First-principles data

the stannite Cu$_{2}$HgGeS$_{4}$(101) surface (terminated by half a layer of Hg over S, from the bulk band edges) was studied in HSE06 hybrid DFT, where its ionization energy equals 5.53 eV.

N on O's site in HfSnO4 (Cmmm) (site 4i at 0 0.31 0) was studied in HSE06 hybrid DFT (remark: further charges may be stable), where its transition level above valence band (0/-1) equals 2.33 eV and its transition level below conduction band (0/-1) equals 1.78 eV.

Within r2SCAN with HSE06 band edges, a B vacancy (VB) in w-boron nitride is found to have a unpaired electrons (charge -1) of 2, a unpaired electrons (charge -2) of 1 and a unpaired electrons (charge -3) of 0.00.

Within HSE06 hybrid DFT, the (100) surface of Sr2NiWO6 (I4/m) (ending in O over O, from the bulk band edges) is found to have an electron affinity of 2.75 eV.

Within r2SCAN+U, a random alloy of Sr2V0.75Mn0.25O4 (I4/mmm) is found to have a formation energy of -2.95 eV per atom.

Within r2SCAN meta-GGA, the potassium fluorogermanate(10$\bar{1}$0) surface (P6$_{3}$mc) (terminated by half a layer of K over F) is found to have a tensile surface stress averaged over directions of -0.3 N/m.

Experimentally, BiMnO(PO4) (P21/c) has a volume of 13.35 Å³/atom (diffraction). Within r2SCAN+U, BiMnO(PO$_{4}$) (P2$_{1}$/c) is found to have a volume of 13.5 Å³ per atom.

A Ge-on-Ga antisite defect (GeGa) in Na$_{2}$Ga$_{2}$GeO$_{6}$ (C2/m) (in the growth that favours it most) was studied in r2SCAN with HSE06 band edges (remark: further charges may be stable), where its formation energy with Fermi level at valence band top (charge +1) equals -3.02 eV and its formation energy with Fermi level at valence band top (charge -1) equals 7.00 eV.